| formula | symmetry | system | experimental value | functional | remark | result |
|---|---|---|---|---|---|---|
| Pb$_2$CdS$_3$ | P$\bar{3}$m1, no. 164 | - | - | DD-r²SCANH | - | calculated widest gap near the Fermi level 1.441 eV; calculated gap between filled and empty levels 1.441 eV |
| CuCNS | P6$_3$mc, no. 186 | Cu-site Hf, 1 in 8 | undoped CuCNS (P63mc): band gap 3.6 eV | DD-r²SCANH | doubtful | calculated widest gap near the Fermi level 1.897 eV |